DFT results

Measurements on AlSb (F-43m) find a shear modulus of 31.9 GPa and a Young's modulus of 83 GPa (polycrystal, 298 K). When wurtzite AlSb [P63mc] is calculated with PBE+D3, the shear modulus (VRH average) is 29.18 GPa, the aggregate Young's modulus Y (VRH) is 74.01 GPa, the elastic modulus C11 is 96.00 GPa, the elastic modulus C12 is 36.21 GPa and the elastic modulus C13 is 25.17 GPa.